Simulation summary

## In2Ag2SeSTe2 (space group P1)
HSE06 results
remark: without LO-TO splitting
top zone-centre optical mode: 295 cm^-1

## AlNbO4 (aluminum niobium oxide) (space group F-43m)
PBEsol results
remark: without LO-TO splitting
top zone-centre optical mode: 1031 cm^-1

## ZnGa2Te4 (zinc gallium telluride) (space group P-42m)
MACE-MPA-0 (machine-learned potential) results
remark: without LO-TO splitting
top zone-centre optical mode: 202 cm^-1

## Li3BiS4 (lithium bismuth sulfide) (space group I-42m)
PBEsol results
remark: without LO-TO splitting
top zone-centre optical mode: 402 cm^-1

## RbAsH2 (space group Imm2)
LDA results
remark: without LO-TO splitting
top zone-centre optical mode: 2017 cm^-1

## intermetallic VCo2Zn (space group P4/mmm)
PET-OMat-S (machine-learned potential) results
remark: without LO-TO splitting
top zone-centre optical mode: 273 cm^-1

## SnZnCu2Se3Te (space group Cm), +2.4% biaxial strain in the (001) plane
PBEsol results
remark: without LO-TO splitting
top zone-centre optical mode: 209 cm^-1

## Sc2AlN3 (space group I4/mmm)
r2SCAN results
remark: without LO-TO splitting
top zone-centre optical mode: 740 cm^-1

## NaYSeTe (space group R3m)
PET-MAD-S 1.6 (machine-learned potential) results
remark: without LO-TO splitting
top zone-centre optical mode: 206 cm^-1

## MgHgSe2 (space group I-42d), -2% uniaxial strain along [001]
HSE06 results
remark: without LO-TO splitting
top zone-centre optical mode: 283 cm^-1

## intermetallic WCo (space group Pmma), -0.75% biaxial strain in the (001) plane
PBEsol results
remark: without LO-TO splitting
top zone-centre optical mode: 273 cm^-1

## Sc2TiB6 (scandium titanium boride) (space group P6/mmm)
PBEsol results
remark: without LO-TO splitting
top zone-centre optical mode: 865 cm^-1

## RbNaMg2P2 (rubidium sodium magnesium phosphide) (space group P4mm), on the lattice of KNaMg2P2
PBEsol results
remark: without LO-TO splitting
top zone-centre optical mode: 351 cm^-1

## CoB (cobalt boride) (space group Pnma), +1.5% biaxial strain in the (010) plane
PBEsol results
remark: without LO-TO splitting
top zone-centre optical mode: 744 cm^-1

## intermetallic PdAu2Zn2 (space group R-3m), -0.5% biaxial strain in the (0001) plane
HSE06 results
remark: without LO-TO splitting
top zone-centre optical mode: 180 cm^-1

## LaAu4In (space group F-43m), on the lattice of LaCu4In
r2SCAN results
remark: without LO-TO splitting
top zone-centre optical mode: 319 cm^-1

## CdAg2SiSeTe3 (space group Cm), -2.4% biaxial strain in the (100) plane
r2SCAN results
remark: without LO-TO splitting
top zone-centre optical mode: 388 cm^-1

## AuLa2LiO2Te2 (space group P-4m2), +0.75% biaxial strain in the (001) plane
PBEsol results
remark: without LO-TO splitting
top zone-centre optical mode: 397 cm^-1

## YZrSb (yttrium zirconium antimonide) (space group P4/nmm)
SevenNet-0 (machine-learned potential) results
remark: without LO-TO splitting
top zone-centre optical mode: 144 cm^-1

## intermetallic LaAuGa2 (space group R-3m)
HSE12s results
remark: without LO-TO splitting
top zone-centre optical mode: 179 cm^-1

## Ti3MgN2 (titanium magnesium nitride) (space group P63/mmc)
PET-MAD-S 1.6 (machine-learned potential) results
remark: without LO-TO splitting
top zone-centre optical mode: 554 cm^-1

## intermetallic KNaCaSn (space group F-43m)
PET-MAD-S 1.6 (machine-learned potential) results
remark: without LO-TO splitting
top zone-centre optical mode: 157 cm^-1

## Ta3MoO6 (space group R3)
PET-OMat-S (machine-learned potential) results
remark: without LO-TO splitting
top zone-centre optical mode: 590 cm^-1

## LaPtI (lanthanum platinum iodide) (space group P-3m1), +0.75% biaxial strain in the (0001) plane
HSE06+D3 results
remark: without LO-TO splitting
top zone-centre optical mode: 167 cm^-1

## wolframite-type TaGaO4, +1.2% biaxial strain in the (001) plane
r2SCAN results
remark: without LO-TO splitting
top zone-centre optical mode: 825 cm^-1

## 2H-NbS2, +4.5% shear strain between [1-100] and [0001]
r²SCAN+D3(BJ) results
remark: without LO-TO splitting
top zone-centre optical mode: 409 cm^-1
lab value: unstrained NbS2 (3-layer polytype, R3m): highest zone-centre phonon = 450 cm⁻¹ (Raman spectroscopy)

## L12 PbPt3
PBEsol results
remark: without LO-TO splitting
top zone-centre optical mode: 157 cm^-1

## MgSO4 (space group Cmcm), at 7.5 GPa
r2SCAN results
remark: without LO-TO splitting
top zone-centre optical mode: 1272 cm^-1
lab value: MgSO4 (Pnma) at ambient pressure: highest zone-centre phonon = 1256 cm⁻¹ (powder, Raman spectroscopy)

## Pt3GeSi2 (space group C222)
r2SCAN results
remark: doubtful; without LO-TO splitting
top zone-centre optical mode: 354 cm^-1

## Na5BrI4 (space group I4/mmm)
PET-MAD-S 1.6 (machine-learned potential) results
remark: without LO-TO splitting
top zone-centre optical mode: 187 cm^-1

## CdO (cadmium oxide) (space group I4/m), +3.6% uniaxial strain along [100]
PBEsol results
remark: without LO-TO splitting
top zone-centre optical mode: 538 cm^-1
lab value: unstrained CdO (rocksalt, Fm-3m): highest zone-centre phonon = 262 cm⁻¹ (infrared measurements)

## BaMnWO6 (space group P312), +2% uniaxial strain along [11-20], other dimensions held
PBEsol results
remark: without LO-TO splitting
top zone-centre optical mode: 772 cm^-1